First-principles data

According to SCAN+rVV10, KLaTe2 (space group R-3m) has a volume of 38.5 Å³/atom. In experiments on it, the volume is 38.36 Å³/atom (diffraction).
At the GGA-PBEsol level, orthorhombic Li₃NbSe₂Te₂ (space group Cmm2) shows a bulk modulus of 9 GPa.
According to GGA-PBEsol, Ti2AgPdGa2 (space group P-6m2) (at 12 GPa) has a volume of 14.3 Å³/atom.
According to GGA-PBEsol, triclinic ordered BeAs₀.₅P₃.₅ (space group P1) has a bulk modulus of 57 GPa.
At the HSE06+D3 level, trigonal Hf₂SnS₆ (space group P-3m1) (at 1 gigapascals) shows a lattice constant a of 3.611 Å, a lattice constant c of 17.57 Å, a density of 5.593 g/cm³, a mean distance to the nearest neighbour of 2.534 Å, a shortest distance from S to its first shell of neighbours of 2.529 Å and a longest distance from S to its first shell of neighbours of 2.544 Å.
At the r²SCAN level, Cu2O (space group Pn-3m) (+2% biaxial strain in the (110) plane) (remark: without LO-TO splitting) shows a highest zone-center phonon frequency of 647 cm-1. When unstrained Cu2O (cuprite, Pn-3m) is measured, the highest zone-centre phonon is 605 cm⁻¹ (single crystal, infrared reflectance with Kramers-Kronig transformation).
According to GGA-PBEsol, rhombohedral Ba₂ScRuO₆ (space group R-3m) (at the lattice parameters of Ba₂LaRuO₆) (remark: without LO-TO splitting) has a highest zone-center phonon frequency of 598 cm-1.
According to AM05, ZrNiCuSi2 (space group I-4m2) has a volume of 13.6 Å³/atom.
According to HSE12s, ScHf3N2S2 (space group P3m1) has a calculated band gap of 0.00 eV.
At the PET-OMat-S (machine-learned potential) level, ZrTiFe2 (space group P4/mmm) shows a bulk modulus of 161 GPa.
According to LC-ωPBE, tetragonal Ti₂NiPtGe₂ (space group P-4m2) has a calculated band gap of 4.79 eV.
According to GGA-PBEsol, cubic Ba₂LuAsO₆ (space group Fm-3m) has an elastic Debye temperature of 490.4 K.
At the DFT-LDA level, hexagonal VIrCo (space group P6₃/mmc) ((0001) biaxial strain, ε = -1.5%) shows a volume of 11.6 Å³/atom.
At the HISS level, tetragonal LiCuInAlSe₄ (space group I-4) shows an elastic constant C33 of 74.97 GPa, an elastic constant C44 of 30.79 GPa, a highest zone-centre vibration of the computed cell of 380.8 cm⁻¹, an energy of mixing from Cu2InAlSe4 and Li2InAlSe4 in the I-4 structure of 5.223 meV/atom, a Poisson's ratio (Hill average) of 0.304 and a longitudinal speed of sound in a polycrystal of 4.182 km/s.
According to r²SCAN, rhombohedral Zn₃S₂Te (space group R3m) has a lattice constant a of 3.985 Å, a lattice constant c of 29.39 Å, a density of 4.781 g/cm³ and a mean distance to the nearest neighbour of 2.381 Å.
At the r²SCAN level, Pt3Cu5 (space group R-3m) shows a volume of 13.2 Å³/atom.